In experiments on unstrained SiC (R3m), the volume is 10.35 Å³/atom (diffraction). DFT-PBEsol predicts that 4H-silicon carbide (#186) (-1% biaxial strain in the (10-10) plane) has a volume of 10 Å³/atom. DFT-r2SCAN predicts that GaAlSSe2 (#9) has a volume of 24 Å³/atom. HISS gives AlCoRhNi (#47) (remark: doubtful: it relaxed to a cell whose proportions differ from the given one's by over 8%) a magnetic moment of 0.7 μB/atom. DFT (LDA) gives LiAgGa2S4 (#121) (+2.4% biaxial strain in the (001) plane) a lowest optical phonon at the zone centre (negative if imaginary) of 63.54 cm⁻¹.